1. YScSi2O7 in C2, +2.4% biaxial strain in the (001) plane: HSE03 theoretical electronic band gap 6.13 eV
2. ordered KTa$_{0.5}$Nb$_{0.5}$O$_3$ in P4/mmm, (110) in-plane biaxial strain of +0.5%: DFT (PBEsol) mean atomic volume 12.8 A^3/atom
3. BiSbBr$_6$, sheet: HSE06 hybrid DFT electron affinity 3.98 eV
4. AlB2-type NbB2 in P6/mmm: DFT (PBE) mean atomic volume 9.2 A^3/atom
5. ordered Mg$_{0.5}$Zn$_{0.5}$S$_{0.5}$Se$_{0.5}$ in P3m1: PET-MAD-S 1.6 (machine-learned potential) heat of formation -1.27 eV atom⁻¹
6. rock-salt tin monosulfide in Fm$\bar{3}$m: optB88-vdW mean atomic volume 26.0 A^3/atom [experiment: volume 24.39 Å³/atom (diffraction)]
7. RuIr$_3$GeSi$_3$ in R3, at the lattice parameters of RuCo$_3$GeSi$_3$: DFT (PBEsol) N(E) within ~0.2 eV of E$_F$ 0.471 states/eV per atom
8. Pt$_2$Ag$_2$AlAs in P4mm: revPBE theoretical electronic band gap 0.00 eV